Simulation summary

## cubic ordered Sr₀.₅Ca₀.₅Cd (Fm-3m)
DFT-r2SCAN results
volume: 30.4 Å³ per atom

## orthorhombic NbWS₄ (niobium tungsten sulfide) (Pmma)
rev-vdW-DF2 results
volume: 18.7 Å³ per atom

## orthorhombic ordered Sn₀.₅Si₀.₅O₂ (Pnc2)
SevenNet-0+D3(BJ) (machine-learned potential) results
remark: doubtful: it relaxed to a cell whose proportions differ from the given one's by over 8%
volume: 10.3 Å³ per atom

## orthorhombic Zr₂TiN₃ (zirconium titanium nitride) (Immm)
DFT-PBEsol results
volume: 11.0 Å³ per atom

## TiSb2 (I4/mcm)
PET-OMAD-S (machine-learned potential) results
volume: 21.0 Å³ per atom
lab value: volume 21.51 Å³/atom (293 K, diffraction)

## rhombohedral ordered Zn₀.₅Hg₀.₅Se₀.₅Te₀.₅ (R3m)
DFT-r2SCAN results
volume: 29.0 Å³ per atom

## GeSiN2O (P21)
MACE-MPA-0 (machine-learned potential) results
volume: 13.2 Å³ per atom

## wurtzite InN
DFT-PBE results
volume: 16.0 Å³ per atom
lab value: volume 15.39 Å³/atom (diffraction)

## wurtzite-derived MoN₄Zn₃
rev-vdW-DF2 results
volume: 12.4 Å³ per atom
lab value: volume 12.33 Å³/atom (295 K, diffraction)

## rhombohedral ordered Cd₀.₅Hg₀.₅S₀.₅Te₀.₅ (R3m)
DFT-PBEsol results
volume: 29.5 Å³ per atom

## LiAgSe (P21)
DFT-PBEsol results
volume: 18.2 Å³ per atom

## orthorhombic ordered Sc₀.₅Al₀.₂₅In₀.₂₅N (Pmm2)
DFT-PBE results
volume: 11.3 Å³ per atom

## trigonal AlIn₅N₆ (aluminum indium nitride) (P31m)
DFT-r2SCAN results
volume: 14.6 Å³ per atom

## rhombohedral C₂HfSi (R3m)
DFT-PBEsol results
volume: 13.0 Å³ per atom

## D023 ZrAl3 (I4/mmm)
DFT-r2SCAN results
volume: 17.2 Å³ per atom
lab value: volume 17.34 Å³/atom (diffraction)

## tetragonal ordered Ba₀.₅Sr₀.₅TiO₃ (P4mm)
DFT-r2SCAN results
volume: 12.4 Å³ per atom